DFT results

When a sheet of CoC2N2S2 (+1.5% uniaxial strain in its plane, at right angles to a shortest lattice vector) is calculated with MACE-MPA-0 (machine-learned potential) (remark: without LO-TO splitting), the highest-frequency Γ mode without LO–TO splitting is 2083 1/cm.
When 4H-germanium (-3% biaxial strain in the (10-10) plane) is calculated with Tersoff (force field) (remark: without LO-TO splitting), the highest-frequency Γ mode without LO–TO splitting is 356 1/cm. Experimentally, unstrained Ge (diamond type, Fd-3m) has a highest zone-centre phonon of 301 cm⁻¹ (Raman scattering).
When YSc2N3 (yttrium scandium nitride) in Cmcm, No. 63 is calculated with PET-OMat-S (machine-learned potential) (remark: without LO-TO splitting), the highest-frequency Γ mode without LO–TO splitting is 597 1/cm.
We ran r2SCAN on 3R-copper indium oxide (-3% uniaxial strain along [0001]) (remark: without LO-TO splitting) and found that its highest-frequency Γ mode without LO–TO splitting is 705 1/cm. As measured, unstrained CuInO2 (3-layer polytype, R-3m) has a highest zone-centre phonon of 678 cm⁻¹ (powder, Raman).